Computed values

| Compound | Symmetry | System | measured | Theory | Remark | Result |
|---|---|---|---|---|---|---|
| ZrSe₂I₂ | C2/m | +1% biaxial strain in the (001) plane | - | DD-r2SCANH | - | computed lowest direct bandgap 2.405 eV |
| cubic nitrogen dioxide | - | - | highest zone-centre phonon 1724 cm⁻¹ (Raman) | HSE06+D3(BJ) | without LO-TO splitting | ω_max(Γ) 1867 cm⁻¹ |
| ZnInGaSnN₄ | Pm | - | - | r2SCAN | - | ΔH_f -0.16 eV/atom |
| YSc2InN4 | P4mm | +1.5% biaxial strain in the (001) plane | - | r2SCAN | - | cell volume per atom 12.9 Å³ per atom |
| KTlZn₂F₆ | Fm-3m | - | - | PET-MAD-S 1.6 (machine-learned potential) | - | bulk modulus B_0 81 GPa |
| Ag₂SrGeCl₆ | R3 | - | - | DD-r2SCANH | - | computed lowest direct bandgap 5.763 eV |
| AgZnInSe₃ | Cm | - | - | PET-OMat-S (machine-learned potential) | - | lowest ω_opt(Γ) (< 0 if imaginary) 31.70 cm⁻¹; mean κ_lat (T = 300 K) 1.894 W/mK; isotopically pure lattice thermal conductivity κ_pure at room temperature, averaged over x, y and z 1.904 W/mK |
| MgGa₂SnN₄ | I-42m | - | - | PET-OMat-S (machine-learned potential) | - | elastic modulus C44 111.8 GPa; VRH Poisson's ratio 0.259; longitudinal sound velocity v_l (polycrystalline) 6.755 km s⁻¹; aggregate shear-wave velocity V_S 3.850 km s⁻¹; Θ_D (elastic) 542.0 K |
| Ba2LaRuO6 | P-1 | -0.5% biaxial strain in the (100) plane | unstrained Ba2LaRuO6 (P-1): volume 15.59 Å³/atom (diffraction) | PBEsol | not the ground state | cell volume per atom 15.3 Å³ per atom |
| Tl2FBr | R-3m | - | - | SevenNet-l3i5 (machine-learned potential) | without LO-TO splitting | ω_max(Γ) 159 cm⁻¹ |
| Al₄AsSb₃ | P3m1 | +3% uniaxial strain along [0001] | - | r2SCAN | - | total energy per atom referenced to zero strain 8.911 meV per atom; axial stress under uniaxial loading (tensile positive) 3.395 GPa |
| Sc₄RuIr₃ | I4/mmm | - | - | PET-OMat-S (machine-learned potential) | without LO-TO splitting | ω_max(Γ) 339 cm⁻¹ |
| HgSnCl6 | R-3 | - | - | r2SCAN | - | ΔH_f -0.95 eV/atom |
| PbSi₃CGe₃ | Amm2 | - | - | HISS | - | density of states N(E) averaged over approximately E_F ± 0.2 eV 0.182 states/eV per atom |
| ScAlTa₂O₈ | Imm2 | - | - | MS1 | - | ΔH_f -3.11 eV/atom |
| Ni5Ag | P4/mmm | - | - | PBEsol | - | lowest ω_opt(Γ) (< 0 if imaginary) 90.36 cm⁻¹ |
| Zr₄RhIn | P4/mmm | - | - | PBEsol | - | cell volume per atom 20.5 Å³ per atom |
| Hg₃STe₂ | P3m1 | - | - | r2SCAN | - | lowest ω_opt(Γ) (< 0 if imaginary) 14.73 cm⁻¹ |
| Hf₅Pt₃ | P-4m2 | - | - | PBEsol | - | lowest ω_opt(Γ) (< 0 if imaginary) 66.54 cm⁻¹ |
| Pb₂Mn₂S₃Te | Pm | - | - | r2SCAN | - | ΔH_f -0.75 eV/atom |
| ZrGeC₂ | P3m1 | - | - | PBEsol | without LO-TO splitting | ω_max(Γ) 667 cm⁻¹ |
| SnTaGe₂ | P3m1 | - | - | HSE06 | - | computed band gap E_g 0.00 eV |
| Mg₃HgTe₄ | P-43m | at 8 GPa | - | PBEsol | without LO-TO splitting | ω_max(Γ) 322 cm⁻¹ |
| Sr₂PdAl | R3m | - | - | r2SCAN+D3(BJ)-ATM+SOC | - | cell volume per atom 34.0 Å³ per atom |
| BaAgGa₃ | Fmm2 | - | - | PBEsol | - | cell volume per atom 22.2 Å³ per atom |
| AgY2Sc | P4/mmm | - | - | PBEsol | - | bulk modulus B_0 57 GPa |
| chalcostibite copper antimony disulfide | - | -1.5% biaxial strain in the (001) plane, other dimensions held | unstrained CuSbS2 (Pnma): smallest direct gap 1.6 eV (300 K, optical absorption) | GLLB-SC | - | computed lowest direct bandgap 2.089 eV |
| ZnY₂GeO₆ | R-3 | - | - | HSE06 | - | lowest ω_opt(Γ) (< 0 if imaginary) 107.5 cm⁻¹ |
| InAl₂Se₃ | C2/m | - | - | r2SCAN+D3(BJ) | - | mean bond length between the Se site and its 3 nearest neighbours 2.525 Å |
| Mg₂BeHg₃Se₃Te₃ | Cm | - | - | HISS | - | computed lowest direct bandgap 1.297 eV; m_h* (harmonic average over directions) 0.233 m_e |
| Ca₆Se₃TeS₂ | C2/m | - | - | mBJ | doubtful | electron effective mass m* 0.47 m_e |
| Pb₂SnSTe₂ | P3m1 | at 3 GPa | - | r2SCAN | - | lattice constant a 4.370 Å; length of lattice vector c 10.66 Å; mass per unit volume 7.729 g/cc; mean NN distance 3.041 Å; minimum first-shell distance around Pb 2.965 Å; largest Pb–ligand distance in the first coordination shell 3.193 Å |